First-principles data

In₃Al₂PSb₄ (space group R3m, rhombohedral), +3% biaxial strain in the (0001) plane; optB88-vdW; volume 33.6 Å³/atom
rock-salt tin selenide (space group Fm3̄m, cubic), -1.5% uniaxial strain along [111]; Hartree-Fock+SOC; volume 31.1 Å³/atom [observed: unstrained SnSe (Fm-3m): volume 27.27 Å³/atom (diffraction)]
MgGa₂SnN₄ (space group Pmm2, orthorhombic); r²SCAN; volume 12.7 Å³/atom
Ta₂Pd₃Ru₃Si₄ (space group I4/mmm, tetragonal); HISS; volume 13.7 Å³/atom
GaAlPSb (space group Pmm2, orthorhombic), +3% biaxial strain in the (010) plane; PBEsol (remark: doubtful: it relaxed to a cell whose proportions differ from the given one's by over 8%); volume 25.4 Å³/atom
Sc2MgZn (space group P4/mmm); AM05; volume 20.6 Å³/atom
Hf₂V₃Co (space group R3̄m, rhombohedral), +2% uniaxial strain along [11-20]; HSEsol; volume 15.1 Å³/atom
Hf₂TaC₂ (space group R3̄m, rhombohedral); optB88-vdW; volume 14.1 Å³/atom